1. (010) WMoO₄ surface in Cmmm, 3.5 Å film: GGA-PBE E_surf 1.2 J/m²
2. GeSc2Se2Te2 in Imm2: GGA-PBEsol average volume per atom 25 A^3/atom
3. (010) TiSi surface in Cmmm, 8.4 Å film: r²SCAN+rVV10 WF 3.6 eV
4. HfSnSO₃ in Cm: SevenNet-l3i5 (machine-learned potential) highest Γ-point phonon frequency of the simulation cell 677.5 cm⁻¹
5. SnPtS₃Se in P3m1, Bi_Se, under -0.8% of biaxial strain in the (0001) plane (on the ordered crystal's own axes), 1 in 4: PBE+D3(BJ) unit-cell edge length a 3.618 Å, cell parameter along the c axis 11.38 Å, mean distance between the dopant and its 3 nearest neighbours 3.063 Å, volumetric strain based on volume per atom 2.248 %
6. Zr₂Sn₂S₄TeSe₃, two-dimensional structure: WC (remark: doubtful: it includes the strain energy of another functional's geometry) mixing energy relative to isostructural ZrSnS₂Se₂ and ZrSnS₂Te₂ sheets 1.672 meV atom⁻¹
7. ZrSnN₂Cl₂, two-dimensional structure: PET-OMat-S (machine-learned potential) ΔHf -1.1 eV atom⁻¹
8. (110) ScInN₂ surface in P4/mmm, 11.5 Å film: GGA-PBE WF 3.9 eV
9. Sr2GaTaO6 in P4/mcc: GGA-PBEsol average volume per atom 12 A^3/atom [measured: Sr2GaTaO6 (I4/m): volume 12.27 Å³/atom (298 K, diffraction)]
10. rutile GeO₂: GGA-PBE average volume per atom 10 A^3/atom [measured: volume 9.26 Å³/atom (diffraction)]
11. RuNiSi₄ in P4/mmm, Ir_Ru, 1 in 4: GGA-PBE substitution energy E_sub -0.7 eV
12. Y₄Ta₂Nb₂O₁₅N in P1: PBE0 (remark: doubtful) computed largest energy gap near the Fermi level 3.109 eV
13. Be2GeSiAs4 in I-4, S substituting for As, 1 in 16: r²SCAN computed largest energy gap near the Fermi level 0.612 eV, computed energy gap between occupied and unoccupied states 0.000 eV
14. Ga2SeS in P63mc, sheet, 2 layers: PBE+D3(BJ) cleaving energy 0.3 J/m²
15. WMoS₄ in P3̄m1, Bi_Mo, 1 in 8: PBE+D3(BJ) (remark: doubtful) total magnetization of the cell 0.964 μB
16. TiZrNbN₃ in Fmm2: rSCAN near-Fermi-level density of states (DOS, window half-width ≈ 0.4 eV) 0.420 states/eV per atom
17. YSc2InN4 in I-4m2, (100) surface, 6.9 Å film: r²SCAN computed lowest direct band-gap energy E_dir 1.187 eV
18. Mo3VS8 in Pmm2: r²SCAN+D3(BJ) average volume per atom 18 A^3/atom
19. ZrO2 in P42/nmc, (100) surface, 7.2 Å film: r²SCAN+rVV10 ionisation energy 6.2 eV
20. Mo2S3Se in Cm, sheet, 1 layer: HSE06@PBE (remark: doubtful) ionisation energy 5.7 eV
21. Ta₃Nb₄VC₈ in Cm: r²SCAN near-Fermi-level density of states (DOS, window half-width ≈ 0.4 eV) 0.702 states/eV per atom
22. GaAlNAs in P3m1, Fe substituting for Ga (4-fold site), 1 in 8: GGA-PBEsol unit-cell edge length a 3.481 Å, cell parameter along the c axis 12.02 Å, mean distance between the dopant and its 4 nearest neighbours 2.219 Å, volumetric strain based on volume per atom -2.733 %
23. Mg2SnS3 in Immm, (010) surface, 5.5 Å film: optB86b-vdW computed Eg 2.1 eV
24. (111) FeCo₃ surface in Pm3̄m, 6.0 Å film: GGA-PBEsol E_surf 2.5 J/m²
25. GaSc3O6 in R-3, neutral Ga vacancy, 40-atom cell, from the pure elements: r²SCAN+D3(BJ)-ATM (remark: doubtful: it includes the strain energy of another functional's geometry) E_form 10.6 eV
26. (112̄0) Al₂AsSb surface in P3m1, 8.4 Å film: GGA-PBEsol ionisation energy 5.2 eV
27. Ge₂Si₃ in R3m, Si_Ge⁰ (site 1 of 4), 40-atom cell, Ge-rich: PET-OMat-S (machine-learned potential) E_form -0.1 eV
28. Zr₂Si₃Ge in Pm: GGA-PBEsol near-Fermi-level density of states (DOS, window half-width ≈ 0.4 eV) 0.257 states/eV per atom, E_mix (ref. ZrGe₂ and ZrSi₂, both Cmcm) 4.899 meV atom⁻¹
29. (110) TaTi surface in Pm3̄m, 6.9 Å film: rev-vdW-DF2 near-Fermi-level density of states (DOS, window half-width ≈ 0.2 eV) 1.647 states/eV per atom
30. Fe₃Co in Cmmm: GGA-PBE near-Fermi-level density of states (DOS, window half-width ≈ 0.2 eV) 0.705 states/eV per atom, mean magnitude of the group velocity on the Fermi surface 3.610 10⁵ m/s, spin polarization near the Fermi level -11.88 %, highest spin moment of any atom 2.549 μB
31. (110) PtNiAl₂ surface in Pmmm, 8.5 Å film: r²SCAN (remark: doubtful) near-Fermi-level density of states (DOS, window half-width ≈ 0.2 eV) 0.476 states/eV per atom
32. HgInGaTe₄ in I4̄: r²SCAN average electron effective mass 0.11 m₀